Computed values

[HSEsol] ScGaO3 (R32, rhombohedral): calculated band gap = 5.26 eV
[DFT-LDA] VSiCSn (P3m1): calculated band gap = 0.00 eV
[PBE0@PBE] ZrSi2N4 (Pm, monoclinic): calculated band gap = 4.17 eV
[hybrid DFT (HSE06)] luzonite-type In3GaAs4 (P-43m, cubic), (001) biaxial strain, ε = +3% (remark: doubtful: the step to a band edge, which was taken from another method's bands, may not hold here): calculated band gap = 0.00 eV [expt.: unstrained In3GaAs4 (alloy, F-43m): band gap 0.57 eV (13 K, photoluminescence)]
[DFT-LDA] Ta2NbP3 (Pmc2_1, orthorhombic): calculated band gap = 0.00 eV
[DFT (PBEsol)] Mg2TiO4 (P-3m1): calculated band gap = 4.41 eV
[DFT (PBEsol)] KInSe2 (I-42d, tetragonal): calculated band gap = 1.33 eV [expt.: KInSe2 (C2/c): band gap 2.71 eV (film, UV/visible spectroscopy)]
[HSE06@PBE] β-Li3N (P63/mmc), +2.25% biaxial strain in the (10-10) plane: calculated band gap = 2.26 eV [expt.: unstrained Li3N (P6/mmm): band gap 2.2 eV (300 K)]